DFT results

Formula; Symmetry; Case; Functional; Remark; Result; observed
Zr4CAs4; I4/mmm, #139; (001)-plane biaxial strain: -1.2%; DFT-PBEsol; without LO-TO splitting; highest optical phonon frequency at Γ 404 cm⁻¹; -
WSnS4; Imma, #74; (001)-plane biaxial strain: -2%; DFT (r2SCAN); -; DOS within ~0.4 eV of EF 0.375 states/eV per atom; -
LaYTa2O8; C2; +1.5% biaxial strain in the (001) plane; DFT-PBE; -; "longest O–neighbour distance in the first coordination sphere 1.936 Å; (001) out-of-plane strain -1.330 %"; -
cubic AlF3; -; relaxed from the R32 structure; HSE06@PBE; -; calculated E_gap 9.78 eV; AlF3 (R-3c): band gap = 11.0 eV (approximate value)
ScInO3; R3c; -; DFT-PBEsol; -; static dielectric constant ε0 16.5; -
In2GaSb3; Imm2; -; DFT-PBEsol; -; lowest zone-centre optic mode frequency (negative when imaginary) 39.03 cm⁻¹; -
goethite (HFeO2); Pnma; -; DFT-PBE; -; net magnetic moment μ 0.00 μ_B/atom; -
La4O4SSe; P2/m, #10; ε_biax = +3.6% in the (001) plane, all other strains zero; DFT-PBEsol; -; "hole effective mass (harmonic mean over directions) 1.081 m0; strain energy per atom 33.68 meV atom⁻¹; ⟨σ∥⟩ (tension positive) 7.187 GPa"; -
K2CuFeF6; P4/mmm, #123; -; DFT-PBE; -; E_form -2.26 eV per atom; -
MgSb2O6; P-421m, #113; -; DFT (r2SCAN); -; E_form -1.88 eV per atom; MgSb2O6 (bystromite (tetragonal), P42/mnm): formation enthalpy = -1743 kJ/mol (powder, 298.15 K, high-temperature oxide melt solution calorimetry)
Zr4TaC5; I4/mmm; +1.6% uniaxial strain along [100]; DFT-PBEsol; -; "DOS within ~0.2 eV of EF 0.207 states/eV per atom; strain energy per atom 4.026 meV atom⁻¹; uniaxial normal stress (compression negative) 6.623 GPa"; -
ZrSn3C4; P-43m, #215; +1.5% [001] uniaxial strain, lateral dimensions fixed; DFT (LDA); -; calculated E_gap 1.51 eV; -
GaAl5P3As3; P3m1, #156; -; PET-OMat-S (machine-learned potential); without LO-TO splitting; highest optical phonon frequency at Γ 441 cm⁻¹; -
ScBiAl2O6; R3, #146; uniaxial strain ε = -1.6% along [0001]; PBE0; doubtful: the step to a band edge, which was taken from another method's bands, may not hold here; calculated direct band gap 5.006 eV; -
InBiS2; P-6m2, #187; -; DFT-PBE; without LO-TO splitting; highest optical phonon frequency at Γ 276 cm⁻¹; -
wurtzite AlN; -; at the lattice parameters of GaN; r²SCAN+D4; -; "lowest zone-centre optic mode frequency (negative when imaginary) 246.4 cm⁻¹; average high-frequency dielectric constant 4.346; long-wavelength refractive index n∞ averaged over polarisation directions 2.085; Δn (ne − no) 0.053"; unstrained AlN (P63mc): electronic permittivity = 4.6, refractive index = 2.19 (at 589 nm)
PtAuIn4; R-3m, #166; (0001)-plane biaxial strain: +1.5%; SevenNet-l3i5 (machine-learned potential); -; average volume per atom 24.0 Å³ per atom; -
LuScO3; P3m1, #156; -; B3LYP; -; calculated E_gap 5.61 eV; -
ordered Sn0.25Si0.5Ge0.25O2; C2, #5; +3.6% [010] uniaxial strain, lateral dimensions fixed; DFT-PBEsol; -; "avg. NN distance rNN 1.666 Å; smallest first-neighbour distance of oxygen 1.629 Å; longest O–neighbour distance in the first coordination sphere 1.745 Å"; -
ScAlIn2O6; R3, #146; uniaxial strain ε = -3% along [0001]; PET-OMAD-S (machine-learned potential); -; "strain energy per atom 5.720 meV atom⁻¹; uniaxial normal stress (compression negative) -5.315 GPa"; -
ReSSe; P-3m1, #164; -; PBE+rVV10L; -; average volume per atom 18.8 Å³ per atom; -
BiSbS3; R3m, #160; -; MACE-MPA-0+D3(BJ) (machine-learned potential); -; average volume per atom 24.8 Å³ per atom; -
MgZnO2; Pmn21; -; DFT (r2SCAN); -; calculated direct band gap 2.311 eV; MgZnO2 (alloy, P63mc): band gap = 4.5 eV (film)
TaW6; I4/mmm; +1.5% biaxial strain in the (001) plane; EAM (force field); -; "strain energy per atom 11.06 meV atom⁻¹; ⟨σ∥⟩ (tension positive) 7.234 GPa"; -